Simulation summary

formula	space group	case	functional	remark	result	experiment
TiSnSe4	C2/m	-	PBEsol+DMFT	-	largest screened d-shell local moment in the paramagnetic phase 0.048 Bohr magnetons; max. instantaneous d moment 1.453 Bohr magnetons; effective mass enhancement 1.021	-
Ag2GeTe2S	Cmc2_1	under an applied pressure of 1 GPa	r2SCAN	-	lowest ω_opt(Γ) (< 0 if imaginary) 21.50 1/cm	-
Ag3CdPt6	Pm	-	PBEsol	-	K_0 210 GPa	-
AlGa2InAs4	I-4	-	DSH	-	theoretical minimum vertical band gap 1.559 eV	-
WRuTiN3	P-6	-	MACE-MPA-0 (machine-learned potential)	-	C44 75.10 GPa; isotropic Poisson ratio (VRH) 0.310	-
CMn2	P-3m1	in the unit cell of CV2	PBEsol	-	net magnetization 1.4 μB/atom	-
AlZn3La	I4mm	-	PBEsol	-	C33 112.1 GPa; C44 51.14 GPa; isotropic Poisson ratio (VRH) 0.264; longitudinal wave velocity of the polycrystalline aggregate 4.680 km/s; polycrystalline transverse sound velocity 2.650 km/s; θ_D from elastic constants 327.6 K	-
strontium hexafluoroplumbate	R-3	-	SevenNet-l3i5 (machine-learned potential)	-	K_0 12 GPa	-
BiAgF4	I4_1/amd	-	vdW-DF	-	formation enthalpy -2.2 eV atom⁻¹	-
Al2MnS2Se2	P1	-	HSE06	-	volumetric mass density 3.302 g/cm³; lattice parameter a 5.618 Å; unit-cell parameter b 5.651 Å; lattice constant c 6.522 Å	-
Cd3ZnMg2S2Se4	P1	-	PBEsol	-	harmonic average of the effective mass of holes over crystal directions 0.406 m0; G_Hill 17.21 GPa; VRH-averaged elastic modulus E 46.76 GPa; ω_max(Γ) of the simulation cell 344.7 1/cm; energy relative to the composition-weighted average of MgCd2SSe2 and MgZn2SSe2 in their Cmc21 forms 2.862 meV atom⁻¹; isotropic Poisson ratio (VRH) 0.359	-
InKC2O6	R-3	+1.6% biaxial strain parallel to (0001), zero out-of-plane strain	HISS	-	theoretical minimum vertical band gap 7.027 eV; strain energy per atom 3.548 meV atom⁻¹; half-trace of the in-plane stress tensor (compression negative) 2.685 GPa	-
Cd2SnSiAs4	I-4	-	vdW-DF-C09	-	atomic volume 26 Å³/atom	-
half-Heusler IrNbGe	F-43m	-3% [111] uniaxial strain	TM	doubtful: the cell isn't fully relaxed	theoretical minimum vertical band gap 1.134 eV	-
Sc4S2TeSeH4	C2/m	-	HSE06	-	theoretical minimum vertical band gap 1.716 eV	-
AuGeAs2	C2/m	-	r2SCAN	-	shortest Ge–neighbor distance in the first coordination shell 2.766 Å; maximum first-shell bond length around germanium 2.788 Å	-
SnCeMg	I4/mmm	-	HSE06	doubtful	lowest ω_opt(Γ) (< 0 if imaginary) 65.50 1/cm	-
trigonal BaSi2	P-3m1	-1.6% uniaxial strain along [11-20]	r2SCAN	-	atomic volume 25 Å³/atom	unstrained BaSi2 (P-3m1): volume 25.20 Å³/atom (diffraction)
AlInLi2SeS3	P1	-	r2SCAN	doubtful	harmonic average of the effective mass of holes over crystal directions 0.775 m0	-
Nb3Ta2Zr	P4/mmm	-	r2SCAN	-	average DOS within approximately ±0.2 eV of the Fermi level 1.465 states/eV per atom; free-carrier plasma energy averaged over all directions 6.411 eV; ab-plane unscreened plasma frequency 7.051 eV; ħω_p,c 4.886 eV; direction-averaged resistivity scaling figure of merit (ρ_0λ) 5.685 10⁻¹⁶ Ω m²; (ρλ)_ab 4.746 10⁻¹⁶ Ω m²	-
Pd2Ta	I4/mmm	-	RPA@r²SCAN	-	formation enthalpy -0.5 eV atom⁻¹	-
W2VS4	C2/m	-	MACE-MPA-0 (machine-learned potential)	-	θ_D from elastic constants 387.9 K	-
RhNbSi	F-43m	-	WC	doubtful: it includes the strain energy of another functional's geometry	formation enthalpy -0.7 eV atom⁻¹	-
Zr2N2O	C2/m	-	PBEsol0	-	atomic volume 14 Å³/atom	-